{"formula": "RuSnSi2As5", "sg": "P-1", "xc": "r²SCAN+rVV10", "volume per atom [Å^3/atom]": 20.4}
{"formula": "Gd3Nb4O3", "sg": "No. 8", "xc": "DFT (r2SCAN)", "remark": "the magnetic order is undecided", "maximum local magnetic moment [μB]": 7.65, "spontaneous magnetization [T]": 0.40, "magnitude of the spin polarization at the Fermi level [%]": 3, "energy advantage of parallel spin alignment over the best alternative arrangement [meV per magnetic atom]": -5}
{"formula": "Cu2NiWS6", "sg": "No. 4", "xc": "r²SCAN+rVV10", "E_form [eV per atom]": -0.45}
{"formula": "NiP2Se7", "sg": "No. 2", "xc": "r²SCAN+rVV10", "crystal density [g/cm³]": 4.27, "ΔE vs. competing phases [meV/atom]": 47, "E_coh [eV per atom]": 3.20}
{"formula": "Ba3Ta4ReO15", "sg": "P4/mbm", "case": "(110) surface", "xc": "DFT (r2SCAN)", "work function Φ [eV]": 1.88}
{"formula": "BeWN2", "sg": "No. 58", "xc": "DFT (r2SCAN)", "magnetic moment [μB/atom]": 0.00}
{"formula": "Sc2Si5Sb3", "sg": "No. 12", "xc": "r²SCAN+rVV10", "crystal density [g/cm³]": 4.18, "ΔE vs. competing phases [meV/atom]": 69, "E_coh [eV per atom]": 4.47, "total density of states (TDOS) at EF [per eV per atom]": 0.12}
{"formula": "Bi2GeTe4", "sg": "No. 166", "xc": "r²SCAN+D4", "volume per atom [Å^3/atom]": 32.8, "measured": "volume 29.61 Å³/atom (diffraction)"}
{"formula": "TiGeMoO6", "sg": "No. 7", "xc": "r²SCAN+U", "E_form [eV per atom]": -2.39}
{"formula": "Mg2MoSe3", "sg": "No. 1", "xc": "r²SCAN+rVV10", "E_form [eV per atom]": -1.14}
{"formula": "Mn3As2", "sg": "No. 12", "xc": "r²SCAN+rVV10", "maximum local magnetic moment [μB]": 4.09, "spontaneous magnetization [T]": 0.00, "magnitude of the spin polarization at the Fermi level [%]": 0.00, "energy advantage of parallel spin alignment over the best alternative arrangement [meV per magnetic atom]": -230.6}
{"formula": "HgCo4Te4", "sg": "No. 139", "xc": "r²SCAN+rVV10", "computed band-gap energy [eV]": 0.00}